Simulation summary

r²SCAN+SOC gives the orthorhombic WRu6Al5(0 1 0) surface (Cmmm) (19.0-Å-thick slab) a WF of 4.68 eV. HSE06 predicts that a neutral Pd-site vacancy in tetragonal PtPdCu6 (P4/mmm) (32-atom supercell, elemental reference states) (remark: doubtful: it includes the strain energy of another functional's geometry) has a formation energy of 1.85 eV. PBEsol gives the monoclinic Ta3MoAs3P(0 1 0) surface (Cm) (6.7-Å-thick slab) an electronic density of states near the Fermi level (within about 0.2 eV) of 0.682 states/eV per atom. r²SCAN gives the tetragonal Pt7SnSb2(1 0 0) surface (I4/mmm) (5.9-Å-thick slab) a WF of 4.71 eV. HISS predicts that the trigonal CsVMo2O8(10-10) surface (P-3m1) (4.9-Å-thick slab) has a net spin moment of 0.17 Bohr magnetons per atom. HSE06 predicts that a (0001) film of Pt2Au (about 14 Å thick ({111} on the underlying cubic axes)) has a WF of 5.85 eV. PBEsol predicts that the tetragonal GdCu2Si2(1 0 0) surface (I4/mmm) (4.0-Å-thick slab) has an E_surf of 1.74 J m⁻². PBEsol gives orthorhombic Cd2ZnSeTe2 (Cmc2_1) a lowest zone-center optical phonon frequency (negative if imaginary) of 32.07 1/cm. r²SCAN gives a neutral Ba-site vacancy (site 2 of 2) in monoclinic Ba3Zn4Ge2 (C2/m) (supercell of 27 atoms) a mean outward relaxation of the nearest neighbours around the defect of 0.058 Å and a maximum host-atom displacement of 0.179 Å. HISS gives stannite Cu2ZnSnS4 a calculated largest energy gap near the Fermi level of 1.908 eV and a calculated energy of the lowest unoccupied state relative to the highest occupied state of 1.908 eV. HSE06 predicts that Sb replacing Bi in monoclinic Sc4BiAs2 (P2_1/m) (substituted fraction x = 1/4) has an electronic density of states near the Fermi level (within about 0.4 eV) of 0.437 states/eV per atom. r²SCAN+SOC predicts that a neutral Au-site vacancy (5-fold site) in tetragonal Y2Au3AgGa4 (P-4m2) (30-atom supercell, elemental reference states) (remark: doubtful: it includes the strain energy of another functional's geometry) has a formation energy of 1.56 eV. PET-MAD-S 1.6 (machine-learned potential) predicts that La6AlTe2 (P-62m) has a polycrystalline shear modulus in the Voigt-Reuss-Hill approximation of 13.15 GPa, a Young's modulus (Voigt–Reuss–Hill average) of 35.76 GPa, a stiffness matrix element C11 of 56.36 GPa, a stiffness matrix element C12 of 42.27 GPa, a stiffness matrix element C13 of 31.58 GPa and a stiffness matrix element C33 of 59.48 GPa. WC gives rhombohedral WPd4 (R-3m) a calculated bandgap of 0.00 eV. r²SCAN predicts that Bi replacing Ru in cubic Sr2TiRuO6 (Fm-3m) (substituted fraction x = 1/4) has an electronic density of states near the Fermi level (within about 0.4 eV) of 0.149 states/eV per atom, a spin polarization around the Fermi energy of -83.18 %, a total spin magnetic moment of the cell of 6.999 Bohr magnetons and a largest single-site spin moment (m_max) of 1.385 Bohr magnetons. In the lab, Ba2BiTaO6 (R-3) shows a band gap of 3.2 eV (film, 40 nm, optical absorption). HSE06 predicts that rhombohedral Ba2BiTaO6 (R-3) has a calculated largest energy gap near the Fermi level of 3.613 eV and a calculated energy of the lowest unoccupied state relative to the highest occupied state of 3.613 eV.